Simulation summary

1. Hf4PtCd in C2/m, (100) surface, 11.5 Å film: DFT-PBEsol work function 4.20 eV
2. NbW2Mo3 in C2/m, (100) surface, 4.7 Å film: DFT (r2SCAN) work function 4.00 eV
3. PtSeTe in P3m1, (11-20) surface, 5.9 Å film: optB88-vdW work function 5.30 eV
4. W2CSi in No. 187, (11-20) face, film thickness 8.9 Å: DFT-PBE work function 4.46 eV
5. tetragonal BaFe2As2 in No. 139, (100) face, film thickness 9.8 Å: r2SCAN+rVV10 (remark: doubtful) work function 3.79 eV; vs experimental value: BaFe2As2 (122-type iron arsenide, I4/mmm): work function 1.8 eV ((001) face, photoemission spectroscopy)
6. TaW2, slab model of the (001) surface, ~14 Å thick ({110} of the parent cubic lattice), outermost W replaced by Mo: rev-vdW-DF2 work function 4.70 eV
7. CuSnS2 in No. 99, free-standing 2D crystal, 2-layer stack: DFT (LDA) (remark: doubtful) work function 5.75 eV
8. WMo2Si6 in No. 21, (001) face, film thickness 19.6 Å: DFT-PBE work function 4.18 eV